Simulation summary

With HSE, we obtain for α-trizinc diphosphide (No. 137) an average volume per atom of 18.7 Å³/atom. Measurements on Zn3P2 (P42/nmc) find a volume of 18.59 Å³/atom (diffraction).
With revTPSS, we obtain for elemental thallium (Tl) (No. 194) a bulk modulus B of 37 GPa. As measured, it has a bulk modulus of 35.9 GPa (298 K, isothermal).
Calculations on δ-AuSn (No. 194) with optB86b-vdW yield a ΔEf of -0.17 eV/atom. Experimentally, it has a formation enthalpy of -30.5 kJ/mol (hexagonal, 298 K).
With OFR2, we obtain for LuCoC2 (Amm2) a μ_spin(Co) of 0.00 μB.
Calculations on cotunnite-type barium dibromide with PET-MAD (a learned potential that was trained on r2SCAN), at its own relaxed structure and not DFT's yield a ΔEf of -2.56 eV/atom. In the lab, it shows a formation enthalpy of -180.38 kcal/mol (298 K).
With revTPSS, we obtain for thallium bismuth ditelluride (TlBiTe2) (No. 166) an average volume per atom of 34.9 Å³/atom.
Calculations on hcp elemental magnesium (No. 194) with MS2 yield a bulk modulus B of 39 GPa. In experiments on it, the bulk modulus is 35.6 GPa (hcp, 298 K, annealed).
Calculations on Laves phase CsBi2 (Fd-3m) with AM05 yield an a of 9.652 Å. In experiments on it, a = 9.76 Å (C15 Cu2Mg type).
With BEEF-vdW, we obtain for L21 GaMnRu2 a ΔEf of -0.27 eV/atom.
Calculations on CrO6Sc3 (No. 148) with B3LYP (remark: the highest of several in any direction) yield a longitudinal-optical (LO) phonon frequency at the Brillouin zone center of 733 cm-1.
With revTPSS, we obtain for zircon-type erbium(III) phosphate an average volume per atom of 11.8 Å³/atom. In experiments on it, the volume is 11.73 Å³/atom (diffraction).
With OFR2, we obtain for gray arsenic an elastic tensor component C33 of 45.4 GPa, an elastic tensor component C44 of 46.5 GPa and an elastic tensor component C66 of 50.1 GPa. Measurements on it find a C33 of 58.7 GPa (single crystal, ultrasonic pulse echo), a C44 of 22.57 GPa (295 K, quoted from Pace et al.) and a C66 of 50 GPa (single crystal, ultrasonic pulse echo).